Q: What does DFT-PBE give for trigonal EuAl2Si2 (11-20) [P-3m1] (thickness t = 6.3 Å)?
A: The largest spin moment on one atom is 6.589 μB.

Task: estimate the DFT (LDA) result for monoclinic chromium thiophosphate (CrPS4) [C2/m].
Answer: largest spin moment on one atom 3.111 μB
As measured, it has an ordered moment of 2.8 μB (for Cr, give or take 0.1, at 3 K, by neutron diffraction, on a powder).